PbTe (lead(II) telluride) [Fm3̄m, no. 225], under an applied pressure of 4 GPa; GFN1-xTB (tight binding); Hill-averaged shear modulus GH 51.44 GPa; VRH Young's modulus 133.9 GPa; stiffness matrix element C11 364.1 GPa; stiffness matrix element C12 -12.93 GPa; stiffness matrix element C44 12.51 GPa; Poisson's ratio from the Hill-averaged bulk and shear moduli 0.302; vs expt.: PbTe (altaite, Fm-3m) at ambient pressure: C12 = 7.64 GPa (298 K), C44 = 13.43 GPa (298 K); PbTe (cubic, Fm-3m) at ambient pressure: Poisson's ratio = 0.27 (polycrystal, 293 K, isotropic average from single-crystal data); PbTe (rock salt, Fm-3m) at ambient pressure: shear modulus = 21.1 GPa (ultrasonic sound velocity), Young's modulus = 54.1 GPa (ultrasonic sound velocity); PbTe (Fm-3m) at ambient pressure: C11 = 105.3 GPa (single crystal, 300 K)
S (sulphur) [P3₁21, no. 152]; SevenNet-0 (machine-learned potential) (remark: doubtful: it relaxed to a cell whose proportions differ from the given one's by over 8%); Hill-averaged shear modulus GH 1.78 GPa; VRH Young's modulus 4.54 GPa; stiffness matrix element C11 2.74 GPa; stiffness matrix element C12 1.44 GPa; stiffness matrix element C13 0.96 GPa; stiffness matrix element C33 30.36 GPa; vs expt.: S (Fddd): Young's modulus = 19.5 GPa; S (orthorhombic, Fddd): shear modulus = 5.3 GPa (single crystal, 298 K, isotropic aggregate value)
HfWNb2N4 [P2/m]; PET-OMat-S (machine-learned potential); Hill-averaged shear modulus GH 82.67 GPa; VRH Young's modulus 226.4 GPa; Poisson's ratio from the Hill-averaged bulk and shear moduli 0.369; polycrystalline longitudinal sound velocity 5.917 km/s; polycrystalline transverse sound velocity 2.695 km/s; elastic-constant Debye temperature TD 406.5 K
VH₂ (vanadium dihydride) [Fm3̄m, no. 225], keeping the TiH₂ lattice; PET-OMat-S (machine-learned potential); Hill-averaged shear modulus GH 57.78 GPa; VRH Young's modulus 139.2 GPa; stiffness matrix element C11 152.4 GPa; stiffness matrix element C12 41.41 GPa; stiffness matrix element C44 59.36 GPa; Poisson's ratio from the Hill-averaged bulk and shear moduli 0.204
Pb₂SnTiO₆ [P4mm, no. 99]; SevenNet-l3i5+D3(BJ) (machine-learned potential); Hill-averaged shear modulus GH 57.37 GPa; VRH Young's modulus 147.6 GPa; stiffness matrix element C11 250.3 GPa; stiffness matrix element C12 81.90 GPa; stiffness matrix element C13 77.52 GPa; stiffness matrix element C33 124.3 GPa
TiSiO₄ (titanium orthosilicate) [F4̄3m, no. 216]; SevenNet-0 (machine-learned potential); Hill-averaged shear modulus GH 24.45 GPa; VRH Young's modulus 68.61 GPa; Poisson's ratio from the Hill-averaged bulk and shear moduli 0.403; polycrystalline longitudinal sound velocity 9.002 km/s; polycrystalline transverse sound velocity 3.631 km/s; elastic-constant Debye temperature TD 444.6 K
ordered In₀.₅Ga₀.₅S [P3̄m1, no. 164]; PET-OMAD-S+D3(BJ) (machine-learned potential); Hill-averaged shear modulus GH 20.35 GPa; VRH Young's modulus 52.03 GPa; stiffness matrix element C11 92.22 GPa; stiffness matrix element C12 32.61 GPa; stiffness matrix element C13 16.81 GPa; stiffness matrix element C33 53.23 GPa
Ga₃P₂As [P3m1, no. 156], keeping the In₃P₂As lattice; GFN1-xTB (tight binding); Hill-averaged shear modulus GH 25.98 GPa; VRH Young's modulus 59.53 GPa; stiffness matrix element C11 64.01 GPa; stiffness matrix element C12 11.50 GPa; stiffness matrix element C13 8.51 GPa; stiffness matrix element C33 66.92 GPa
W₄S₃Se₄Te [Cm, no. 8]; PET-OMAD-S+D3(BJ) (machine-learned potential); Hill-averaged shear modulus GH 48.62 GPa; VRH Young's modulus 119.7 GPa; Poisson's ratio from the Hill-averaged bulk and shear moduli 0.231
GaIn₂PAs₂ [P3m1, no. 156]; PBEsol; Hill-averaged shear modulus GH 31.47 GPa; VRH Young's modulus 80.79 GPa; stiffness matrix element C11 109.0 GPa; stiffness matrix element C12 41.37 GPa; stiffness matrix element C13 34.56 GPa; stiffness matrix element C33 121.2 GPa
Fe₂NiCu₂ [Immm, no. 71]; SevenNet-0 (machine-learned potential); Hill-averaged shear modulus GH 44.84 GPa; VRH Young's modulus 122.7 GPa; Poisson's ratio from the Hill-averaged bulk and shear moduli 0.369; polycrystalline longitudinal sound velocity 4.997 km/s; polycrystalline transverse sound velocity 2.279 km/s; elastic-constant Debye temperature TD 339.4 K
MoTiN₂ [P4/mmm, no. 123]; MACE-MPA-0 (machine-learned potential); Hill-averaged shear modulus GH 79.70 GPa; VRH Young's modulus 218.4 GPa; stiffness matrix element C11 402.0 GPa; stiffness matrix element C12 305.8 GPa; stiffness matrix element C13 143.0 GPa; stiffness matrix element C33 534.4 GPa